Calculated properties

Compound & Symmetry & Case & Method & Result & expt. \\
\hline
Ba2In2Se5 & No. 61 & using the r2SCAN-rVV10 relaxed structure & B3LYP & theoretical least direct gap 2.70 eV & - \\
EuPO4 & P21/c & - & r2SCAN+D4 & net moment 1.0 μB/atom & - \\
EuP2Zn2 & No. 164 & - & r2SCANh & spin moment of Eu 6.87 μB & - \\
rock-salt magnesium sulfide & No. 225 & - & r2SCAN+rVV10 & TO phonon at Γ 244 cm⁻¹ & zone-centre TO phonon = 251 cm⁻¹ (NaCl type) \\
Ge3Ti5 & No. 193 & - & optB88-vdW & net moment 0.0 μB/atom & - \\
CdMoTeO6 & P-421m & on the r2SCAN+rVV10 structure & G₀W₀@PBE & theoretical band gap 4.9 eV & band gap = 3.59 eV (tetragonal) \\
orthorhombic dimolybdenum carbide & - & - & PET-OMATPES (a learned potential that was trained on r2SCAN), at its own relaxed structure and not DFT's & volume 12 Å³/atom & - \\
bixbyite-type thallium(III) oxide & - & - & MS2 & lattice constant a 10.613 Å & a = 10.539 Å (powder, 295 K, X-ray diffraction) \\
alpha-lithium iron phosphate & - & - & r2SCAN+D4 & volume 10 Å³/atom & volume = 10.40 Å³/atom (293 K, diffraction) \\
PrRu4P12 & Im-3 & - & r2SCAN+D4 & energy of formation -0.8 eV/atom & - \\
AuI3Rb & No. 12 & - & vdW-DF-cx & theoretical band gap 0.4 eV & band gap = 1.11 eV (distorted double perovskite, monoclinic, powder absorption spectroscopy) \\
CuInTe2 & I-42d & - & BEEF-vdW & bulk modulus 38 GPa & bulk modulus = 36 GPa \\